Task: estimate the r2SCAN, harmonic result for Ag1 Mg4 Zn1 [I422].
Answer: lowest Γ-point optical phonon frequency (r2SCAN, negative if imaginary) 104 cm-1, max. phonon frequency at q = 0 (r2SCAN, without NAC) 247 cm-1, lowest r2SCAN vibrational frequency among modes that double the unit cell (negative for an imaginary mode) 32 cm-1, largest imaginary phonon frequency (r2SCAN, given as negative, 0 if none) 0 cm-1, ω_max (r2SCAN) 248 cm-1 and mean vibrational frequency from the r²SCAN functional 162 cm-1

Q: What does r²SCAN give for the (0 0 1) facet of cementite (Fe3C)?
A: The WF is 4.51 eV.

Q: What does the Boltzmann equation for a metal (r2SCAN, scaled by Ziman's formula, with PBEsol's spin-orbit correction) give for La2 Pd6 Sb1 [R-3m] (spin-orbit: if heavy)?
A: The phonon contribution to the resistivity at 77 K from Ziman's formula with the r2SCAN functional and any spin-orbit coupling (SOC) correction is 12.04 micro-ohm cm.

Task: estimate the HSE06 result for As1 Bi1 Cd2 O6 [Cmc2_1].
Answer: computed bandgap 3.70 eV

Q: What does HSE06 give for F4 Li2 Zn1 [C2/m]?
A: The computed bandgap is 7.62 eV.

Q: What does r2SCANh give for double perovskite Ba2YNbO6?
A: The computed smallest direct band-gap energy Eg,dir is 4.38 eV, the computed band-gap energy (incl. SOC) is 4.35 eV, the ρ is 6.10 g/cm^3 and the energy above the convex hull of competing phases is -69 meV per atom.
As measured, Ba2YNbO6 (Fm-3m) has a band gap of 3.8 eV (powder, diffuse reflectance) and a density of 6.11 g/cm³.

Task: estimate the r2SCAN+D4 result for As1 S1 Se1 [P2_1/c].
Answer: total magnetic moment per atom 0.00 μB per atom

Q: What does r²SCAN give for EuIrSi3 [I4mm]?
A: The ρ is 8.09 g/cm^3, the energy above the convex hull of competing phases is -49 meV per atom, the crystal binding energy relative to isolated atoms is 5.43 eV atom⁻¹ and the electronic density of states at the Fermi level N(EF) is 0.45 per eV per atom.

Task: estimate the r2SCAN+rVV10 result for Be1 Cu2 Si1 Te4 [I-4].
Answer: lattice thermal conductivity along the most conductive direction at 300 K (BTE, r2SCAN) 12.65 W/mK

Q: What does r²SCAN give for Al5 Fe1 Mn4 [P4/mmm]?
A: The rigidity modulus is 73 GPa and the E is 178 GPa.

Task: estimate the r2SCAN+rVV10 result for Au1 Ge1 Te1 [P3m1].
Answer: V/N 22.4 Å³/atom

Q: What does HSE06 give for B1 Cu3 Se4 [I-42m]?
A: The computed bandgap is 0.00 eV.

Task: estimate the r2SCAN+rVV10 result for the Bi2 S2 Te1 (11-20) surface [R3m].
Answer: specific surface energy 0.55 J/m2

Q: What does HSE06 give for karrooite (MgTi2O5) [Cmcm]?
A: The ω_max(Γ) in HSE06 without LO-TO splitting is 801 cm-1, the HSE06 differential Raman cross section per unit volume of the most intense peak above 50 cm⁻¹ is 435.2 10⁻⁹ per cm and steradian, the sum of HSE06 scattering efficiencies of all Raman peaks above 50 cm⁻¹ excluding longitudinal optical phonons is 1968.7 10⁻⁹ per cm and steradian and the strongest-peak-to-total Raman area ratio A_peak/A_total (HSE06) is 22 %.
Experimentally, it has a highest zone-centre phonon of 784 cm⁻¹ (at room temperature, by Raman spectroscopy, on a powder).

Q: What does r²SCAN give for Be1 S4 Zn3 [I-42m]?
A: The computed Kane energy at the minimum direct band gap is 7.50 eV.

Task: estimate the HSE06+D3 result for Li1 S2 Sb1 [R-3].
Answer: total magnetic moment per atom 0.00 μB per atom